At the GGA-PBEsol level, Ca2Sb (space group I4/mmm) shows a bulk modulus of 37 GPa.
According to GFN1-xTB (tight binding), fcc Ir (space group No. 225) has a shear modulus (Hill average) of 108.6 GPa, a Young's modulus (Hill average) of 278.3 GPa, an elastic constant C11 of 350.4 GPa, an elastic constant C12 of 142.9 GPa and an elastic constant C44 of 111.9 GPa. In experiments on it, the shear modulus is 210 GPa (fcc), the Young's modulus is 517 GPa (fcc, 293 K, static), the C11 is 580 GPa (single crystal, 300 K), the C12 is 242 GPa (fcc, 298 K) and the C44 is 270 GPa (0 K).
At the GGA-PBE level, omega-Ta (space group No. 191) shows a lowest optical phonon at the zone centre (negative if imaginary) of -97.29 cm⁻¹.
At the GGA-PBE level, Ag2InGaTe4 (space group No. 40) (+2% biaxial strain in the (001) plane, other dimensions held) shows a mean distance to the nearest neighbour of 2.757 Å, a shortest distance from Te to its first shell of neighbours of 2.715 Å and a longest distance from Te to its first shell of neighbours of 3.037 Å.
At the r²SCAN level, Ga2Al2AsSb3 (space group No. 160) (-0.75% uniaxial strain along [0001]) (remark: without LO-TO splitting) shows a highest zone-center phonon of 339 cm-1.
According to GGA-PBEsol, B2S2Te (space group No. 109) (at 1.5 GPa) has a calculated smallest direct gap of 1.740 eV.
At the GGA-PBEsol level, MnVO2S2 (space group No. 6) (at 12 GPa) shows a magnetic moment of 0.37 μB/atom.
According to GGA-PBEsol, baddeleyite-type TiO2 (space group P21/c) (remark: without LO-TO splitting) has a highest zone-center phonon of 779 cm-1. Experiment gives TiO2 (rutile, P42/mnm) a highest zone-centre phonon of 826 cm⁻¹ (single crystal, B2g mode).
At the SevenNet-l3i5 (machine-learned potential) level, InAl4Sb5 (space group No. 8) shows a lowest optical phonon at the zone centre (negative if imaginary) of 37.21 cm⁻¹.
According to GGA-PBE, NaScPd6O8 (space group No. 200) has a formation energy of -1.02 eV/atom.
At the GGA-PBEsol level, NaLaHf2O6 (space group No. 123) (remark: doubtful) shows an electron effective mass of 1.07 m_e.
At the revPBE+D3(BJ) level, InGa2AlSe6 (space group No. 146) shows a volume of 21.9 Å³/atom.